First-principles data

formula, space group, system, experiment, method, remark, result
half-Heusler lithium zinc antimonide, -, -, -, r2SCAN meta-GGA, -, ΔHf -0.46 eV per atom
In1 Mg1 Pd2, Fm-3m, -, -, r2SCAN meta-GGA, -, volume per atom 16.6 Å3/atom
Cl1 F1 Ge1, P212121, -, -, r2SCAN+rVV10, -, ΔHf -1.58 eV per atom
bismuth tantalate, Cmc21, -, -, r2SCAN+D3, -, ΔHf -2.43 eV per atom
Ge1 Hf1 Te4, Cmc21, -, -, r2SCAN+rVV10 with independent particles and r2SCAN+rVV10's gap, -, high-frequency dielectric constant ε∞ in the independent-particle approximation 14.64; difference in optical absorption threshold between polarizations 0.34 eV
Bi1 K1 Na2, Fm-3m, -, -, r2SCAN+rVV10, -, volume per atom 29.8 Å3/atom
K1 Tl2, Fd-3m, -, -, r2SCAN meta-GGA, -, magnetic moment per atom 0.00 μ_B/atom
cesium lithium molybdate, P3, "element: Li, temperature: 600, vacancies: 2", -, "PET-MAD, by classical dynamics", an upper limit, "log10 of the Li tracer diffusion coefficient (or its upper bound) at 600 K with 2% Li vacancies, from MD with a universal interatomic potential -6.83 cm²/s; log σ_ion (or upper bound) for Li from uMLIP MD at T = 600 K and 2% Li-site vacancy concentration -2.53 S/cm"
titanium(III) oxide, C2/m, -, -, "r2SCAN+rVV10, from the optical spectrum", -, "ωp,intra 3.28 eV"
Cd5 In1 La3, P-62m, -, -, DFT (PBEsol), -, volumetric mass density 7.86 g/cm3; N(EF) 0.72 per eV per atom
F6 S1 Si1 Sn2, P1, -, -, "an independent-particle absorption spectrum (r2SCAN+rVV10, shifted to HSE06's gap)", -, 589 nm birefringence 0.333; index of refraction n for 589 nm light 2.02; calculated absorption onset offset E_onset − Eg 0.20 eV
ordered Na0.25Li0.75H, P4/mmm, -, -, r2SCAN meta-GGA, -, ΔHf -0.38 eV per atom
Ba1 Li1 Sb1, P63/mmc, -, -, "an independent-particle absorption spectrum (r2SCAN+rVV10, shifted to HSE06's gap)", -, 589 nm birefringence 0.309; index of refraction n for 589 nm light 3.94; calculated absorption onset offset E_onset − Eg 0.23 eV
Pt4 Ru1 Si1 Ta1, P4/mmm, -, -, DFT-LDA, -, inverse absorption coefficient α⁻¹ at 30.4 nm from time-dependent density functional theory 9.2 nm; inverse absorption coefficient α⁻¹ at 58.4 nm from time-dependent density functional theory 5.4 nm; reflectance at a wavelength of 30.4 nm from time-dependent density functional theory 2.36 %; reflectance at a wavelength of 58.4 nm from time-dependent density functional theory 22.9 %
Ca1 La2 O2 S2, R-3m, temperature: 300, -, "Boltzmann equation in PET-MAD, on a structure that the potential relaxed and DFT didn't", -, "direction-averaged lattice thermal conductivity at 300 K from the phonon BTE with a machine-learning interatomic potential 7.27 W/m·K; highest principal lattice thermal conductivity at 300 K from the Peierls–Boltzmann equation with a machine-learned force field 8.47 W/m·K; κL along the lowest-κ direction at 300 K (MLIP, BTE) 4.89 W/m·K; anisotropy factor κ_lat(max)/κ_lat(min) at T = 300 K from the BTE with MLIP force constants 1.73; directionally averaged lattice thermal conductivity κL of the isotopically pure crystal at 300 K from the phonon BTE with an ML potential 7.34 W/m·K; mode-averaged relative phonon linewidth ⟨Γ/ω⟩ (MLFF + BTE, 300 K) 1.6 %"
cubic perovskite BaMoO3, Pm-3m, -, -, r2SCAN meta-GGA, -, "transparency bandwidth above the lowest plasmon energy 1.26 eV; photon-energy span of the hyperbolic band 0.79 eV; CIE 1976 a,b chroma 74; CIELAB L* 75; a* (redness/greenness) -3; CIELAB b* 74"
Al4 C5 Y3, P63/mmc, -, -, r2SCAN meta-GGA, -, ΔHf -0.47 eV per atom
Cu2 Hg1 Sn1 Te4, I-42m, -, -, HSE06 hybrid DFT, -, volume per atom 30.4 Å3/atom
Ca1 Ni1 Sb1, F-43m, -, -, r2SCAN+rVV10, -, magnetic moment per atom 0.00 μ_B/atom
As4 Cu2 Sr1, I4/mmm, -, -, r2SCAN meta-GGA, -, volumetric mass density 5.54 g/cm3; E_hull (compound itself excluded from the hull) 133 meV/atom; E_coh 3.31 eV per atom; N(EF) 0.35 per eV per atom
Gd2SnBr2, P-3m1, -, -, r2SCAN+rVV10, -, quadrupolar splitting (QS) of tin-119 0.21 mm/s
NaBa2BrO6, Fm-3m, -, -, r2SCAN meta-GGA, -, ΔHf -1.56 eV per atom
As1 H1 La1 Li1, P-6m2, -, -, r2SCAN meta-GGA, -, ΔHf -1.21 eV per atom
Cs3 Li1 O1, P63/mcm, -, -, "r2SCAN, for the best-conducting or the mean polarisation", -, "interband onset energy (interband ε₂ = 1, best-conducting or average polarisation) 0.43 eV; energy of the first plasmon for the polarisation of highest conductivity or averaged over polarisations 1.83 eV"
cadmium hydroxybromide, P21/c, -, -, r2SCAN meta-GGA, -, electronic dielectric permittivity εel (r2SCAN meta-GGA) 3.44
Ag2 Br2 C2 Hg1 N2, P4mm, -, -, r2SCAN+rVV10, -, volumetric mass density 4.55 g/cm3; E_coh 3.70 eV per atom
potassium germanium chloride, R-3, -, -, r2SCAN+rVV10, with a line 100% as strong at 290 cm⁻¹, position of the strongest Raman peak 113 cm-1
hexagonal Li3Sb, P63/mmc, -, volume 19.88 Å³/atom (diffraction), HSE06 hybrid DFT, -, volume per atom 19.5 Å3/atom
SrBr2F, I4/mmm, -, -, G0W0 from r2SCAN (with r2SCAN's spin-orbit coupling added), -, calculated lowest direct G₀W₀ quasiparticle gap including SOC 5.00 eV; lowest direct bandgap relative to the fundamental bandgap (one-shot GW with spin-orbit interaction) 0.00 eV
Ba1 H2 I2 S1, Pnma, -, -, r2SCAN+rVV10, -, volume per atom 27.9 Å3/atom
B2 C1 Ti2, P63/mmc, -, -, r2SCAN meta-GGA, -, volume per atom 9.2 Å3/atom
Cu2 Mn1 P2, P-4m2, "double counting: fixed, kelvin: 600", -, "PBEsol+DMFT at 600 K with a fixed double counting, paramagnetic", -, "DMFT-calculated electronic gap of the paramagnet 0.0 eV; DMFT long-time local moment along one axis in the paramagnetic state, maximum over sites 3.4 μ_B; largest DMFT instantaneous on-site magnetic moment (z component) 3.59 μ_B"